Calculated properties

| formula | space group | system | functional | remark | result | observed |
|---|---|---|---|---|---|---|
| MgLuAg₂ | P4/mmm, tetragonal | - | r2SCAN | - | ΔE_f -0.2 eV per atom | - |
| Al₂TiO₅ | Pnnm, orthorhombic | with the lattice vectors of Al₂SiO₅ | PBEsol | - | calculated E_g (direct) 3.816 eV | - |
| NpB₂ | P6/mmm, hexagonal | - | HSE06 | - | cell volume per atom 12 Å³/atom | volume 11.49 Å³/atom (diffraction) |
| CaIrPb2 | Cmcm | - | HSE06 | - | cell volume per atom 24 Å³/atom | - |
| double perovskite Ba₂FeMoO₆ | Fm3̄m, cubic | biaxially strained by -2.4% in the (110) plane | WC | - | magnetization M 0.4 μ_B/atom | unstrained Ba2FeMoO6 (Fm-3m): saturation moment per atom 0.36 μB (powder, SQUID magnetometry) |
| Zn2Si2P3Sb | C2 | - | PET-OMat-S (machine-learned potential) | - | G_Hill 45.46 GPa; Young's modulus (Voigt–Reuss–Hill average) 112.6 GPa; Hill-averaged Poisson ratio 0.239; speed of sound (longitudinal, polycrystalline) 5.816 km s⁻¹; transverse acoustic velocity v_T in polycrystalline form 3.408 km s⁻¹; Debye temperature from elastic constants 405.8 K | - |
| LiNiO₆I | P312, trigonal | - | PET-OMAD-S (machine-learned potential) | - | cell volume per atom 11 Å³/atom | - |
| KPbF₃ | Pm3̄m, cubic | - | PBEsol+D3 | - | ΔE_f -2.6 eV per atom | - |
| C₁₀H₆Br₂AgCl₄N₂ | P1̄, triclinic | 1 GPa | PBEsol+D3(BJ) | doubtful: the average over energy may be far from the value at the Fermi level itself, and can even change the other way | DOS near E_F (about ±0.4 eV) 0.113 states/eV per atom | - |
| MnSe | P3̄m1, trigonal | biaxially strained by +2% in the (0001) plane | LDA+U | - | magnetization M 0.0 μ_B/atom | - |
| BaLi2HfSe4 | I-42m | - | r2SCAN | - | cell volume per atom 27 Å³/atom | - |
| ScSb | P6₃/mmc, hexagonal | initialized in the NiAs-type phase | SevenNet-0 (machine-learned potential) | - | Debye temperature from elastic constants 199.0 K | - |